| crystal | space group | case | method | result | observed |
|---|---|---|---|---|---|
| gallium monosulfide (GaS) | R-3m | - | PBE+D3(BJ) | lattice parameter along the a axis 3.598 Å; unit cell dimension c 22.98 Å; crystallographic density D_x 3.936 g/cm3; mean nearest-neighbor separation 2.344 Å; average interlayer spacing 7.659 Å | a = 3.605, c = 23.45 Å (3-layer polytype, powder X-ray diffraction); GaS (P63/mmc): density 3.86 g/cm³ (298 K) |
| LN (LiNbO3) | C2/m | cadmium at the lithium position (Cd_Li), substitution level 1/6 | PBEsol | lattice parameter along the a axis 5.058 Å; unit-cell edge length b 9.663 Å; unit cell dimension c 5.155 Å; ⟨d⟩ from the doped site to its 4 NNs 2.264 Å; change in average atomic volume 4.509 % | - |
| TaMoN2 | P3m1 | - | PBEsol | lattice parameter along the a axis 2.873 Å; unit cell dimension c 11.45 Å | - |
| SiGe | P3m1 | - | r2SCAN | lattice parameter along the a axis 3.908 Å; unit cell dimension c 6.446 Å | - |